Calculated properties

CrSe (F$\bar{4}$3m) by DFT (PBE) -> density of states within about 0.2 eV of the Fermi level 0.694 states/eV per atom, mean Fermi velocity 4.198 10⁵ m/s, spin polarisation near the Fermi level 100 %, largest spin moment on one atom 3.476 μB, energy relative to the NiAs type structure 126.1 meV/atom [measured: CrSe (P63/mmc): ordered moment 2.9 μB (powder, for Cr, in the basal plane, neutron diffraction)]
VMoZn6 (P4/mmm), +1.6% biaxial strain in the (100) plane by DFT (PBE) -> density of states within about 0.2 eV of the Fermi level 0.319 states/eV per atom
GeHf$_{2}$N$_{4}$ (Pm) by HSE06@PBE -> calculated smallest direct gap 2.475 eV
ordered ZnS$_{0.75}$Se$_{0.25}$ (P3m1), uniaxially strained by -1% along [0001] by Stillinger-Weber (force field) -> volume 20.5 Å³ per atom
Sn2CGe (R3m), -0.5% biaxial strain in the (10-10) plane by SevenNet-0 (machine-learned potential) -> volume 21.5 Å³ per atom
ordered Zr$_{0.5}$Hf$_{0.5}$O$_{2}$ (P$\bar{4}$m2), under 6 GPa pressure by DFT (r2SCAN) -> mean electron effective mass 0.86 electron masses
Hf3Nb2N5 (R-3m) by r2SCAN+rVV10 -> density of states within about 0.2 eV of the Fermi level 0.333 states/eV per atom
FeTaO$_{4}$ (P2$_{1}$/c) by DFT (LDA) (remark: not the ground state) -> density of states within about 0.4 eV of the Fermi level 0.588 states/eV per atom, spin polarisation near the Fermi level -36.97 %, largest spin moment on one atom 3.749 μB [measured: FeTaO4 (P42/mnm): ordered moment 2.96 μB (for Fe, 77 K)]
cuprite Cu$_{2}$O, sheared by +4.5% between the [001] and [110] axes by hybrid DFT (HSE06) -> calculated smallest direct gap 1.909 eV [measured: unstrained Cu2O (cuprite, Pn-3m): band gap 2.17 eV]
ordered Ga$_{0.5}$Al$_{0.5}$Sb (R3m) by DFT (PBE) -> volume 30.5 Å³ per atom
rock-salt AgCl (Fm$\bar{3}$m) by PET-OMat-S (machine-learned potential) -> volume 22.0 Å³ per atom [measured: volume 21.33 Å³/atom (diffraction)]
CaTiO3 (Pm-3m), on the lattice of PbTiO3 by DFT (LDA) -> lowest optical phonon at the zone centre (negative if imaginary) -171.8 cm⁻¹
H2CoO2 (Cm), on the lattice of H2CdO2 by DFT (PBEsol) -> largest spin moment on one atom 2.546 μB
ordered In$_{0.5}$Al$_{0.5}$As (P3m1) by DFT (PBEsol) -> mean electron effective mass 0.04 electron masses
AuCrO$_{2}$ (R$\bar{3}$m), lattice fixed to that of AgCrO$_{2}$ by PBE0 -> largest spin moment on one atom 2.898 μB
TiV$_{3}$O$_{6}$ (R3m) by PBEsol+U -> net magnetic moment 0.30 μB per atom